Calculated properties

compound & space group & method & mean atomic volume [Å³/atom] & measured \\
\hline
BiCa8Cu8P7 & P-6m2, #187 & r2SCAN meta-GGA & 19 & - \\
Al4B32BaGe2TiW29 & P2/m, #10 & r2SCAN meta-GGA & 11 & - \\
AgCdGaHgS4 & Pc, #7 & r2SCAN meta-GGA & 24 & - \\
PdTa4 & I4/mmm, #139 & r2SCAN meta-GGA & 17 & - \\
MgAl15Hf7AsO40 & Pm & r²SCAN0 & 11 & - \\
Al4C4Si & Pmmn, #59 & r2SCAN meta-GGA & 11 & Al4C4Si (P63mc): volume 11.20 Å³/atom (298 K, diffraction) \\
Se6SiW2 & Aem2, #39 & r2SCAN meta-GGA & 28 & - \\
Fe2MgO14Sr6W & C2, #5 & r²SCAN+U & 13 & - \\